Relaxed structures from a DFT study of interstitial Pd in BN (F-43m)

They can include metastable forms and reference structures, such as a clean host or a free molecule. Learned potentials proposed many of the starting structures, and made any amorphous part.

A periodic cell (B64N64Pd, charge +3, net moment 1 μB), relaxed in r2SCAN with forces of up to 0.28 eV/Å left:
129
Lattice="-7.2194 0 7.2194 0 7.2194 7.2194 -7.2194 7.2194 0" pbc="T T T"
B -1.767 1.776 0.039
B -7.209 7.223 0.02
B -3.573 3.538 0.101
B -5.434 5.45 0.08
B -3.587 1.81 1.81
B -5.414 3.605 1.829
B -1.784 3.589 1.837
B -7.217 5.421 1.825
B -3.605 5.406 1.833
B -8.992 7.225 1.804
B -5.413 7.214 1.819
N -2.697 2.699 2.718
N -4.509 4.505 2.715
N -6.311 6.315 2.718
N -8.105 8.122 2.715
B -3.561 0.052 3.557
B -5.417 1.818 3.608
B -7.203 3.604 3.619
B -3.606 3.603 3.62
B -8.974 5.427 3.597
B -5.409 5.41 3.62
B -1.804 5.404 3.625
B -7.207 7.219 3.613
B -3.601 7.199 3.618
B -9.023 9.012 3.614
B -5.402 8.986 3.585
B -7.256 10.788 3.637
N -4.511 2.698 4.511
N -6.314 4.505 4.517
N -2.705 4.504 4.52
N -8.116 6.311 4.515
N -4.507 6.315 4.517
N -9.927 8.109 4.508
N -6.308 8.125 4.515
N -8.146 9.893 4.528
B -7.2 1.791 5.432
B -3.616 1.796 5.413
B -5.407 3.603 5.418
B -7.203 5.409 5.415
B -3.605 5.41 5.418
B -9.018 7.215 5.4
B -5.408 7.215 5.412
B -1.788 7.201 5.435
B -7.25 8.984 5.418
B -9.046 10.816 5.428
B -8.919 3.524 5.5
B -0.054 5.441 5.468
B -3.564 8.961 5.479
B -10.563 5.221 5.738
B -5.69 10.851 5.739
N -6.307 2.697 6.321
N -8.099 4.493 6.336
N -4.51 4.512 6.316
N -9.916 6.314 6.34
N -6.321 6.322 6.307
N -2.698 6.317 6.319
N -11.737 8.1 6.301
N -8.141 8.101 6.313
N -4.504 8.123 6.323
N -9.94 9.915 6.319
N -6.367 9.84 6.408
N -8.153 11.726 6.353
B -7.204 3.592 7.226
B -3.613 3.607 7.215
B -5.418 5.425 7.19
B -1.806 5.421 7.229
B -10.853 7.222 7.235
B -7.234 7.21 7.206
B -3.587 7.235 7.201
B -12.633 9.016 7.221
B -9.043 9.015 7.216
B -8.985 5.376 7.27
B -5.406 8.996 7.25
B -7.278 10.834 7.285
N -8.1 2.699 8.141
N -6.348 4.521 8.084
N -11.729 6.318 8.144
N -8.145 6.309 8.109
N -4.501 6.37 8.059
N -13.523 8.119 8.134
N -9.942 8.111 8.114
N -6.335 8.133 8.104
N -2.687 8.117 8.131
N -11.733 9.93 8.122
N -8.141 9.92 8.134
N -4.508 9.904 8.148
N -9.914 11.734 8.109
N -6.329 11.73 8.147
N -8.108 13.534 8.129
N -9.907 4.49 8.155
B -3.555 5.466 8.927
B -5.403 7.306 8.93
B -5.447 3.637 8.964
B -7.268 5.403 8.987
B -9.044 7.21 9.023
B -14.422 9.022 9.038
B -10.845 9 9.002
B -7.229 9.029 9.03
B -9.007 10.843 9.011
N -11.854 11.956 9.642
N -6.46 6.403 9.825
N -8.11 4.504 9.946
N -9.92 6.307 9.935
N -11.721 8.103 9.92
N -8.134 8.119 9.921
N -4.504 8.154 9.89
N -9.871 9.889 9.875
N -6.322 9.924 9.928
N -13.507 9.95 9.95
N -8.117 11.725 9.934
N -9.907 13.533 9.92
B -5.331 5.856 10.336
B -7.26 7.247 10.832
B -8.968 8.961 10.852
B -10.487 10.468 10.975
N -11.864 13.705 11.51
Pd -11.824 11.77 11.598
N -8.119 6.316 11.74
N -9.899 8.095 11.748
N -6.339 8.135 11.722
N -11.605 9.783 11.674
N -8.097 9.897 11.749
N -9.79 11.666 11.793
N -13.727 11.589 11.946
B -5.454 7.246 12.609
N -8.103 8.11 13.55
N -13.523 13.528 13.538
N -9.898 9.896 13.578
N -11.725 11.696 13.712

A periodic cell (B64N64Pd, charge +4), relaxed in r2SCAN with forces of up to 0.21 eV/Å left:
129
Lattice="-7.2194 0 7.2194 0 7.2194 7.2194 -7.2194 7.2194 0" pbc="T T T"
B -1.749 1.76 0.014
B -3.364 3.373 0.248
B -3.55 1.729 1.84
B -8.997 7.211 1.793
B -5.248 3.428 1.968
N -2.674 2.689 2.702
N -4.494 4.502 2.678
N -6.29 6.287 2.663
N -8.096 8.107 2.688
B -3.566 0.036 3.556
B -5.378 1.79 3.619
B -7.214 3.612 3.625
B -3.563 3.595 3.62
B -8.988 5.441 3.575
B -5.402 5.402 3.604
B -7.199 7.204 3.582
B -8.993 9.011 3.593
B -5.421 8.977 3.567
N -4.487 2.709 4.492
N -6.302 4.506 4.497
N -2.686 4.505 4.499
N -8.097 6.311 4.488
N -4.499 6.3 4.494
N -9.895 8.126 4.487
N -6.308 8.088 4.484
N -8.108 9.907 4.491
B -10.574 5.728 5.182
B -5.673 10.572 5.186
B -5.377 0.094 5.353
B -7.203 1.82 5.411
B -3.577 1.826 5.395
B -8.979 3.605 5.431
B -5.395 3.611 5.408
B -1.803 3.592 5.391
B -7.192 5.408 5.405
B -3.597 5.402 5.406
B -5.402 7.189 5.401
B -1.794 7.207 5.414
B -8.957 7.256 5.377
B -7.247 8.948 5.373
B -3.602 8.971 5.417
N -6.299 2.711 6.305
N -8.103 4.51 6.309
N -4.495 4.505 6.304
N -6.302 6.304 6.305
N -2.692 6.302 6.307
N -9.872 6.364 6.305
N -8.11 8.105 6.306
N -4.5 8.099 6.312
N -11.693 8.157 6.293
N -6.358 9.848 6.3
N -9.907 9.925 6.3
N -8.108 11.708 6.313
B -7.231 0.053 7.216
B -5.393 1.831 7.21
B -7.19 3.607 7.216
B -3.598 3.608 7.207
B -8.97 5.411 7.212
B -5.397 5.402 7.21
B -12.523 6.025 7.208
B -7.201 7.196 7.21
B -3.592 7.189 7.214
B -10.736 7.328 7.213
B -9.03 9.007 7.211
B -5.407 8.955 7.215
B -7.358 10.654 7.169
B -9.025 12.62 7.209
N -5.669 11.997 7.495
N -8.096 2.698 8.117
N -9.885 4.505 8.137
N -6.3 4.507 8.114
N -8.105 6.31 8.115
N -4.496 6.305 8.115
N -13.517 8.134 8.113
N -6.306 8.102 8.118
N -2.676 8.094 8.117
N -9.885 8.152 8.122
N -11.714 9.929 8.114
N -8.165 9.864 8.123
N -9.914 11.723 8.114
N -8.103 13.526 8.099
N -11.586 6.486 8.155
N -4.471 9.856 8.166
N -6.591 11.555 8.167
B -5.403 3.605 9.008
B -10.778 5.429 9.035
B -7.198 5.407 9.014
B -8.999 7.219 9.025
B -5.399 7.196 9.015
B -12.612 7.276 9.048
B -14.42 9.021 9.016
B -10.815 9.036 9.022
B -7.222 8.986 9.018
B -9.047 10.812 9.025
B -10.816 12.625 9.007
B -8.962 3.589 9.052
B -7.294 12.647 9.073
N -8.103 4.508 9.919
N -9.901 6.313 9.928
N -6.3 6.309 9.923
N -11.713 8.126 9.93
N -8.108 8.113 9.931
N -4.491 8.109 9.92
N -13.526 9.916 9.912
N -9.927 9.927 9.937
N -6.311 9.916 9.92
N -11.72 11.728 9.921
N -8.141 11.718 9.941
N -9.904 13.534 9.909
B -7.239 3.588 10.782
B -9.004 5.411 10.829
B -5.399 5.408 10.792
B -10.812 7.209 10.832
B -7.206 7.215 10.821
B -9.016 9.019 10.833
B -10.841 10.821 10.798
N -8.101 6.31 11.732
N -9.914 8.112 11.733
N -6.303 8.149 11.703
N -11.743 9.882 11.706
N -8.115 9.931 11.732
N -13.547 11.718 11.707
N -9.934 11.739 11.749
N -11.706 13.581 11.694
B -7.222 5.407 12.62
Pd -11.592 11.595 13.382
N -8.109 8.125 13.528
N -13.532 13.671 13.467
N -9.888 9.887 13.554

A periodic cell (B64N64Pd, charge +3, net moment 1 μB), relaxed in r2SCAN with forces of up to 0.19 eV/Å left:
129
Lattice="-7.2194 0 7.2194 0 7.2194 7.2194 -7.2194 7.2194 0" pbc="T T T"
B -0.001 0.021 0.02
B -1.817 1.809 0.045
B -3.607 3.625 0.022
B -1.82 0.034 1.833
B -3.592 1.806 1.832
B -5.263 3.583 1.794
B -1.801 3.624 1.822
B -7.263 5.591 1.792
N -2.705 2.72 2.723
N -4.495 4.524 2.716
N -6.322 6.352 2.715
N -8.125 8.142 2.724
B -5.385 1.785 3.648
B -3.586 3.622 3.631
B -0.003 3.623 3.622
B -1.802 5.422 3.621
B -9.06 5.462 3.648
B -5.346 5.502 3.605
B -10.832 7.234 3.635
B -7.222 7.261 3.631
B -9.024 9.041 3.629
B -5.424 9.042 3.622
Pd -7.222 3.622 4.029
N -4.507 2.733 4.527
N -2.706 4.527 4.53
N -8.111 6.339 4.525
N -4.473 6.372 4.532
N -9.928 8.137 4.53
N -6.318 8.139 4.531
N -8.125 9.941 4.527
N -6.042 4.806 4.724
B -1.809 3.619 5.419
B -10.837 5.436 5.431
B -3.588 5.436 5.442
B -12.629 7.227 5.431
B -9.034 7.237 5.431
B -1.816 7.209 5.441
B -5.409 7.257 5.443
B -10.827 9.03 5.431
B -7.227 9.038 5.418
B -3.637 9.03 5.442
B -5.328 3.658 5.485
B -7.188 5.52 5.486
N -6.335 2.734 6.317
N -8.109 4.51 6.318
N -9.929 6.33 6.327
N -2.708 6.329 6.34
N -11.736 8.136 6.326
N -8.126 8.143 6.339
N -4.516 8.137 6.34
N -9.923 9.939 6.339
N -6.318 9.937 6.325
N -8.127 11.747 6.324
N -4.473 4.537 6.373
N -6.309 6.373 6.375
B -7.223 10.842 7.128
B -5.416 1.817 7.232
B -7.222 3.622 7.246
B -3.621 3.62 7.239
B -9.029 5.429 7.231
B -1.818 5.437 7.226
B -12.592 5.473 7.196
B -10.832 7.233 7.223
B -7.224 7.227 7.241
B -3.612 7.233 7.249
B -9.072 8.992 7.196
B -5.408 9.027 7.226
B -5.408 5.437 7.265
N -8.126 2.719 8.137
N -9.923 4.526 8.129
N -6.319 4.528 8.136
N -11.736 6.33 8.131
N -8.125 6.321 8.129
N -13.539 8.143 8.128
N -9.928 8.136 8.131
N -6.312 8.098 8.112
N -11.741 9.94 8.129
N -4.479 9.931 8.113
N -9.969 11.753 8.111
N -8.134 13.59 8.11
N -4.511 6.333 8.152
N -2.713 8.132 8.152
N -8.087 9.977 8.177
N -6.358 11.707 8.178
B -7.221 1.827 9.042
B -5.426 3.623 9.041
B -10.809 5.432 9.024
B -7.223 5.42 9.042
B -9.031 7.208 9.024
B -12.633 7.257 9.025
B -7.182 8.883 9.014
B -10.856 9.032 9.024
B -9.186 10.88 9.01
B -3.633 5.439 9.053
B -5.405 7.212 9.051
B -7.231 10.854 9.17
N -6.209 9.826 9.761
N -8.239 11.864 9.757
N -8.124 4.524 9.94
N -9.929 6.328 9.93
N -6.32 6.325 9.943
N -11.737 8.137 9.93
N -8.125 8.113 9.934
N -13.539 9.942 9.941
N -9.949 9.94 9.933
N -11.739 11.744 9.943
N -4.508 8.127 9.954
N -9.939 13.558 9.954
B -5.421 5.424 10.847
B -10.833 7.232 10.821
B -9.101 8.963 10.823
B -10.857 10.842 10.849
B -7.223 7.205 10.851
N -8.127 6.325 11.75
N -6.332 8.126 11.746
N -11.739 9.938 11.748
N -13.539 11.744 11.746
N -9.937 11.732 11.745
N -11.736 13.548 11.748
N -9.973 8.092 11.751
N -8.404 9.66 11.942
B -7.217 5.428 12.637
B -12.637 10.846 12.638
B -7.259 8.946 12.705
B -9.117 10.808 12.705
N -8.136 8.093 13.593
N -9.972 9.929 13.593
N -11.742 11.746 13.558
N -13.538 13.542 13.558

A periodic cell (B64N64Pd, charge +3, net moment 3 μB), relaxed in r2SCAN with forces of up to 0.23 eV/Å left:
129
Lattice="-7.2194 0 7.2194 0 7.2194 7.2194 -7.2194 7.2194 0" pbc="T T T"
B -1.814 1.811 0.045
B -1.82 0.039 1.831
B -3.589 1.806 1.831
B -0.003 1.825 1.826
B -5.25 3.59 1.793
B -1.801 3.623 1.826
B -7.254 5.6 1.793
N -2.708 2.72 2.727
N -4.502 4.524 2.725
N -6.322 6.345 2.726
N -8.126 8.138 2.727
B -5.366 1.766 3.648
B -3.593 3.62 3.636
B -0.003 3.624 3.622
B -1.804 5.424 3.625
B -9.08 5.481 3.649
B -5.359 5.486 3.641
B -10.832 7.232 3.637
B -7.225 7.254 3.636
B -9.025 9.04 3.628
B -5.421 9.041 3.624
Pd -7.221 3.621 3.843
N -4.517 2.729 4.527
N -2.71 4.526 4.531
N -8.117 6.328 4.527
N -4.478 6.368 4.535
N -9.93 8.135 4.53
N -6.32 8.136 4.531
N -8.125 9.939 4.527
N -6.072 4.774 4.757
B -1.814 3.618 5.413
B -10.832 5.437 5.432
B -3.595 5.436 5.443
B -12.628 7.233 5.432
B -9.037 7.233 5.432
B -1.816 7.214 5.444
B -5.41 7.251 5.444
B -10.832 9.028 5.432
B -7.228 9.031 5.413
B -3.631 9.03 5.443
B -7.248 1.752 5.499
B -9.093 3.598 5.498
B -5.352 3.648 5.498
B -7.197 5.494 5.499
N -6.326 2.727 6.332
N -8.118 4.519 6.332
N -9.928 6.329 6.332
N -2.709 6.328 6.342
N -11.736 8.136 6.332
N -8.128 8.139 6.337
N -4.517 8.137 6.342
N -9.927 9.938 6.336
N -6.315 9.935 6.317
N -8.13 11.749 6.317
N -4.474 4.534 6.376
N -6.311 6.371 6.376
B -7.222 10.842 7.087
B -7.218 0.026 7.239
B -5.42 1.819 7.24
B -10.82 3.628 7.239
B -7.222 3.623 7.249
B -3.625 3.618 7.239
B -9.026 5.426 7.24
B -1.82 5.441 7.224
B -12.587 5.479 7.187
B -10.832 7.233 7.228
B -7.227 7.221 7.24
B -3.613 7.233 7.247
B -9.078 8.987 7.187
B -5.406 9.025 7.225
B -5.411 5.435 7.264
N -8.126 2.72 8.142
N -9.926 4.527 8.137
N -6.319 4.527 8.142
N -11.737 6.327 8.136
N -8.127 6.327 8.137
N -13.538 8.138 8.137
N -9.927 8.138 8.136
N -6.311 8.096 8.111
N -11.738 9.938 8.137
N -4.476 9.931 8.11
N -9.969 11.754 8.11
N -8.134 13.589 8.111
N -4.512 6.333 8.15
N -2.714 8.132 8.15
N -8.096 9.97 8.162
N -6.349 11.715 8.161
B -5.425 3.622 9.045
B -10.811 5.433 9.035
B -7.223 5.421 9.045
B -9.033 7.212 9.035
B -12.631 7.254 9.034
B -7.189 8.869 9.013
B -10.854 9.031 9.034
B -7.23 10.85 9.038
B -9.199 10.874 9.011
B -3.638 5.44 9.051
B -5.405 7.209 9.05
N -6.188 9.808 9.736
N -8.256 11.876 9.733
N -8.125 4.526 9.944
N -9.929 6.329 9.938
N -6.319 6.328 9.946
N -11.735 8.136 9.938
N -8.123 8.122 9.945
N -4.5 8.12 9.949
N -13.54 9.94 9.944
N -9.944 9.941 9.944
N -11.737 11.746 9.946
N -9.944 13.564 9.948
B -10.832 7.233 10.838
B -12.639 12.645 10.848
B -7.22 7.212 10.855
B -9.086 8.979 10.861
B -10.853 10.845 10.855
N -8.125 6.33 11.75
N -6.329 8.137 11.746
N -11.735 9.94 11.75
N -13.539 11.746 11.747
N -9.927 11.737 11.746
N -9.967 8.098 11.755
N -11.735 13.549 11.75
N -8.374 9.691 11.977
B -7.217 5.434 12.632
B -12.631 10.848 12.633
N -8.134 8.094 13.595
N -9.97 9.931 13.596
N -11.738 11.748 13.556
N -13.537 13.546 13.556

A periodic cell (B64N64Pd, charge +2), relaxed in r2SCAN with forces of up to 0.33 eV/Å left:
129
Lattice="-7.2194 0 7.2194 0 7.2194 7.2194 -7.2194 7.2194 0" pbc="T T T"
B -3.613 5.402 1.792
B -7.22 9.012 1.807
N -2.722 2.751 2.649
N -6.263 6.293 2.644
N -4.504 4.512 2.677
N -8.135 8.096 2.719
B -1.867 1.895 3.56
B -3.625 3.629 3.589
B -5.387 5.392 3.588
B -7.118 7.144 3.561
N -7.812 6.006 4.34
N -10.225 8.422 4.338
N -4.568 2.763 4.499
N -6.255 4.45 4.499
N -2.706 4.516 4.489
N -4.5 6.31 4.49
N -6.3 8.101 4.493
N -8.133 9.933 4.496
Pd -9.019 7.214 4.915
B -3.694 1.89 5.396
B -5.411 3.607 5.407
B -1.806 3.631 5.397
B -7.125 5.322 5.4
B -3.601 5.415 5.404
B -5.383 7.212 5.396
B -7.187 9.046 5.37
N -6.315 2.7 6.312
N -8.112 4.481 6.307
N -4.505 4.513 6.312
N -6.281 6.308 6.308
N -2.701 6.315 6.301
N -11.755 8.126 6.308
N -4.5 8.118 6.299
N -6.305 9.929 6.285
N -9.929 9.95 6.308
N -8.118 11.734 6.298
N -10.035 6.198 6.466
N -8.001 8.233 6.468
B -9.012 7.21 6.931
B -5.436 1.804 7.219
B -7.213 3.579 7.217
B -3.606 3.635 7.218
B -9.053 5.261 7.225
B -5.383 5.408 7.221
B -1.801 5.417 7.207
B -10.971 7.184 7.225
B -7.064 7.245 7.225
B -3.597 7.214 7.207
B -5.392 9.031 7.193
B -8.989 9.168 7.225
B -7.204 10.844 7.192
B -5.428 12.62 7.192
N -8.115 2.693 8.118
N -9.925 4.471 8.126
N -6.313 4.507 8.11
N -11.763 6.306 8.123
N -8.156 6.349 8.051
N -4.497 6.314 8.119
N -13.542 8.117 8.116
N -9.89 8.082 8.052
N -6.278 8.126 8.123
N -2.704 8.119 8.106
N -11.725 9.924 8.107
N -4.508 9.926 8.085
N -8.108 9.957 8.122
N -9.92 11.738 8.12
N -6.306 11.722 8.089
N -8.118 13.53 8.107
B -9.021 3.597 9.007
B -7.175 5.372 9.036
B -12.635 7.213 9.004
B -5.405 7.219 9.004
B -1.8 7.216 9.012
B -7.206 9.029 9.015
B -3.615 9.031 8.985
B -10.863 9.06 9.036
B -12.628 10.824 9.022
B -9.015 10.829 9.004
B -5.406 10.824 8.994
B -10.819 12.636 9.027
B -7.204 12.618 8.983
B -9.021 7.218 9.078
N -8.117 4.517 9.899
N -9.921 6.313 9.904
N -6.319 6.312 9.9
N -11.718 8.117 9.899
N -8.117 8.117 9.907
N -4.557 8.136 9.865
N -13.534 9.922 9.915
N -9.922 9.916 9.9
N -6.313 9.923 9.896
N -11.724 11.729 9.917
N -8.097 11.677 9.864
N -9.901 13.551 9.937
B -7.213 3.609 10.816
B -9.017 5.413 10.82
B -5.414 5.407 10.816
B -10.822 7.217 10.819
B -7.215 7.213 10.82
B -3.7 7.284 10.779
B -12.626 9.022 10.813
B -9.021 9.019 10.819
B -5.435 9.038 10.807
B -10.827 10.821 10.817
B -7.197 10.801 10.809
B -8.949 12.533 10.779
N -8.117 6.314 11.711
N -9.92 8.116 11.711
N -6.318 8.12 11.712
N -11.725 9.918 11.709
N -8.117 9.916 11.711
N -13.535 11.729 11.711
N -9.905 11.717 11.714
N -11.737 13.546 11.713
B -7.218 5.414 12.617
B -9.019 7.215 12.622
B -5.432 7.219 12.617
B -10.82 9.016 12.616
B -7.219 9.017 12.623
B -12.629 10.823 12.608
B -9.017 10.8 12.619
B -10.852 12.601 12.592
N -8.118 8.115 13.52
N -9.921 9.912 13.519
N -11.736 11.718 13.505
N -13.538 13.533 13.517
B -7.223 7.214 14.427
B -9.017 9.011 14.428
B -10.831 10.809 14.412

A periodic cell (B64N64Pd, charge +2, net moment 2 μB), relaxed in r2SCAN with forces of up to 0.17 eV/Å left:
129
Lattice="-7.2194 0 7.2194 0 7.2194 7.2194 -7.2194 7.2194 0" pbc="T T T"
B -3.616 5.395 1.804
N -2.709 2.743 2.645
N -6.277 6.302 2.648
N -4.508 4.508 2.685
N -8.122 8.113 2.68
B -1.828 1.865 3.532
B -7.162 7.184 3.535
B -3.612 3.62 3.584
B -5.397 5.402 3.586
N -7.885 6.057 4.263
N -10.153 8.372 4.264
N -4.542 2.74 4.494
N -6.277 4.471 4.493
N -2.703 4.511 4.49
N -4.508 6.313 4.491
N -6.317 8.11 4.492
N -8.122 9.928 4.489
Pd -9.02 7.216 5.156
B -3.651 1.857 5.371
B -5.41 3.606 5.394
B -1.795 3.624 5.388
B -7.168 5.354 5.371
B -3.604 5.414 5.399
B -5.398 7.22 5.388
B -7.184 9.059 5.383
N -6.31 2.702 6.301
N -8.122 4.492 6.298
N -4.509 4.51 6.301
N -6.308 6.321 6.294
N -2.703 6.313 6.295
N -11.73 8.109 6.295
N -4.506 8.119 6.293
N -9.916 9.939 6.298
N -6.296 9.94 6.291
N -8.114 11.732 6.293
N -10.06 6.142 6.529
N -7.979 8.289 6.528
B -9.019 7.215 7.103
B -5.424 1.801 7.204
B -7.212 3.586 7.204
B -3.607 3.625 7.204
B -9.069 5.24 7.238
B -5.395 5.41 7.204
B -1.799 5.416 7.198
B -10.98 7.167 7.237
B -3.602 7.215 7.198
B -7.058 7.263 7.237
B -5.389 9.033 7.195
B -8.969 9.19 7.237
B -7.202 10.848 7.197
B -3.616 10.801 7.196
B -5.43 12.617 7.195
N -8.114 2.699 8.102
N -9.93 4.455 8.143
N -6.313 4.51 8.1
N -11.772 6.301 8.138
N -8.151 6.347 8.077
N -4.506 6.311 8.101
N -13.533 8.118 8.101
N -9.888 8.084 8.077
N -6.266 8.13 8.138
N -2.704 8.118 8.095
N -11.725 9.921 8.099
N -4.511 9.926 8.091
N -8.109 9.975 8.143
N -9.924 11.732 8.101
N -6.307 11.724 8.091
N -8.115 13.531 8.095
B -7.216 1.797 9.002
B -9.019 3.59 9.007
B -5.41 3.605 9.016
B -7.17 5.367 9.042
B -3.602 5.414 9.003
B -12.643 7.216 9.007
B -5.396 7.214 9.007
B -1.799 7.215 8.995
B -7.203 9.036 9.023
B -3.61 9.028 8.982
B -10.869 9.063 9.042
B -9.02 10.84 9.007
B -5.41 10.825 9
B -7.208 12.621 8.982
B -9.019 7.215 9.123
N -8.114 4.514 9.899
N -9.925 6.31 9.92
N -6.315 6.31 9.9
N -11.723 8.119 9.9
N -8.114 8.121 9.92
N -4.542 8.128 9.867
N -13.533 9.922 9.907
N -9.925 9.916 9.899
N -6.311 9.923 9.905
N -11.726 11.728 9.907
N -8.11 11.688 9.864
N -9.916 13.537 9.899
B -7.208 3.608 10.812
B -9.014 5.405 10.825
B -5.406 5.405 10.812
B -10.831 7.22 10.826
B -7.207 7.21 10.825
B -3.657 7.246 10.755
B -12.632 9.025 10.812
B -9.024 9.025 10.825
B -5.421 9.028 10.805
B -10.831 10.823 10.812
B -7.208 10.81 10.804
B -8.991 12.565 10.751
N -8.116 6.313 11.711
N -9.922 8.117 11.711
N -6.312 8.117 11.71
N -11.728 9.92 11.707
N -8.117 9.919 11.71
N -13.529 11.729 11.708
N -9.916 11.721 11.708
N -11.722 13.539 11.712
B -7.214 5.412 12.613
B -9.02 7.214 12.62
B -5.421 7.211 12.608
B -10.825 9.018 12.613
B -7.215 9.016 12.619
B -12.628 10.825 12.609
B -9.024 10.806 12.608
B -10.854 12.59 12.602
N -8.117 8.117 13.513
N -9.923 9.916 13.512
N -11.742 11.71 13.51
N -13.533 13.531 13.512
B -7.218 7.215 14.417
B -9.019 9.014 14.419

A periodic cell (B64N64Pd, charge +1, net moment 1 μB), relaxed in r2SCAN with forces of up to 0.21 eV/Å left:
129
Lattice="-7.2194 0 7.2194 0 7.2194 7.2194 -7.2194 7.2194 0" pbc="T T T"
B -1.827 3.625 1.797
B -3.611 5.403 1.796
N -8.347 8.41 2.429
N -6.105 6.157 2.555
N -2.768 2.755 2.701
N -4.491 4.467 2.7
B -1.86 1.863 3.558
B -3.625 3.599 3.608
B -0.022 3.628 3.618
B -5.396 5.263 3.563
B -1.811 5.413 3.618
Pd -7.545 7.23 3.615
B -5.685 7.213 3.614
N -4.521 2.702 4.516
N -6.329 4.494 4.511
N -2.733 4.521 4.516
N -4.561 6.355 4.48
N -9.941 8.116 4.508
N -8.139 9.935 4.506
N -6.117 8.28 4.675
N -8.336 6.041 4.795
B -3.618 1.799 5.412
B -5.421 3.595 5.416
B -1.818 3.613 5.421
B -0.017 5.422 5.42
B -1.813 7.219 5.424
B -3.611 9.04 5.433
B -7.25 9.054 5.447
B -5.434 10.853 5.431
B -7.258 5.356 5.482
B -3.602 5.385 5.451
B -9.077 7.17 5.476
B -5.4 7.272 5.571
N -6.319 2.708 6.316
N -4.525 4.516 6.32
N -6.326 6.322 6.339
N -2.732 6.317 6.314
N -11.742 8.125 6.315
N -8.138 8.115 6.326
N -9.939 9.929 6.319
N -6.339 9.948 6.335
N -8.14 11.735 6.318
N -8.128 4.462 6.372
N -9.985 6.31 6.363
N -4.494 8.136 6.366
B -5.424 1.805 7.207
B -7.23 3.612 7.224
B -3.612 3.613 7.226
B -9.043 5.405 7.237
B -5.422 5.418 7.245
B -1.815 5.417 7.224
B -10.843 7.217 7.213
B -7.239 7.223 7.239
B -3.625 7.228 7.235
B -0.023 7.223 7.211
B -9.036 9.031 7.224
B -5.437 9.041 7.244
B -7.239 10.832 7.226
B -3.632 10.831 7.224
B -5.437 12.625 7.206
N -8.128 2.764 8.074
N -9.946 4.515 8.123
N -6.322 4.517 8.129
N -11.712 6.309 8.078
N -8.138 6.319 8.129
N -4.521 6.321 8.131
N -13.548 8.12 8.106
N -9.948 8.126 8.13
N -6.334 8.126 8.13
N -2.767 8.134 8.08
N -11.745 9.929 8.126
N -8.141 9.93 8.129
N -4.539 9.933 8.12
N -9.936 11.738 8.128
N -6.34 11.719 8.112
N -8.138 13.549 8.121
B -12.616 7.171 8.879
B -7.262 1.87 8.968
B -5.423 3.63 9.032
B -7.23 5.42 9.032
B -3.619 5.425 9.039
B -9.031 7.224 9.026
B -5.428 7.222 9.035
B -1.859 7.28 8.973
B -7.237 9.025 9.03
B -3.643 9.035 9.021
B -10.821 9.059 8.994
B -9.038 10.833 9.031
B -5.435 10.81 9.017
B -7.245 12.613 9.006
N -8.139 4.518 9.929
N -9.936 6.317 9.928
N -6.33 6.32 9.933
N -8.138 8.123 9.931
N -4.529 8.125 9.928
N -9.953 9.922 9.929
N -6.335 9.923 9.929
N -13.549 9.95 9.935
N -11.742 11.741 9.932
N -8.137 11.73 9.94
N -9.939 13.547 9.936
N -11.781 8.087 9.966
B -5.428 5.422 10.839
B -10.763 7.22 10.835
B -7.229 7.222 10.835
B -3.623 7.222 10.834
B -9.031 9.031 10.831
B -5.427 9.021 10.832
B -10.844 10.845 10.839
B -7.241 10.815 10.834
B -12.622 9.176 10.881
B -9.078 12.579 10.886
N -8.139 6.321 11.734
N -9.936 8.127 11.736
N -6.332 8.125 11.734
N -8.139 9.924 11.737
N -11.713 9.973 11.744
N -13.556 11.74 11.739
N -9.984 11.694 11.747
N -11.749 13.54 11.737
B -5.429 7.222 12.635
B -7.23 9.025 12.64
B -10.864 12.63 12.648
B -9.043 10.819 12.653
N -8.142 8.126 13.535
N -9.946 9.929 13.541
N -11.758 11.732 13.545
N -13.555 13.539 13.536
B -9.043 9.041 14.434
